Simulation summary

QSGW with the vertex predicts that NaInO2 (space group R-3m) (on the r2SCAN structure) has a calculated electronic band gap of 5.06 eV. Experimentally, NaInO2 (R-3m) has a band gap of 3.85 eV (powder, diffuse reflectance).

HSEsol predicts that triclinic TlInP2Se6 (space group #2) has a calculated electronic band gap of 2.26 eV.

r2SCANh predicts that cubic cerium dioxide has a calculated electronic band gap of 3.13 eV. Experimentally, it has a band gap of 3.2 eV (fluorite, single crystal, UV-visible absorption).

LAK gives orthorhombic Cs2Sb (space group #62) a calculated electronic band gap of 0.47 eV.

HSEsol gives orthorhombic EuCdGeSe4 (space group #40) a calculated electronic band gap of 1.64 eV. Experiment gives it a band gap of 2.25 eV.

CAM-B3LYP gives tetragonal bismuth oxide iodide (space group #129) (cell and ions relaxed in r2SCAN+rVV10) a calculated electronic band gap of 4.87 eV. When it is measured, the band gap is 1.74 eV (matlockite, indirect).

r2SCANh gives BaCuSF (space group P4/nmm) a calculated electronic band gap of 2.60 eV. When it is measured, the band gap is 3.2 eV (298 K, bulk sample, undoped).

r2SCAN-L gives B1 ytterbium telluride a calculated electronic band gap of 0.00 eV. When it is measured, the band gap is 1.8 eV (from the 4f states to the 5d bands, at an unstated temperature).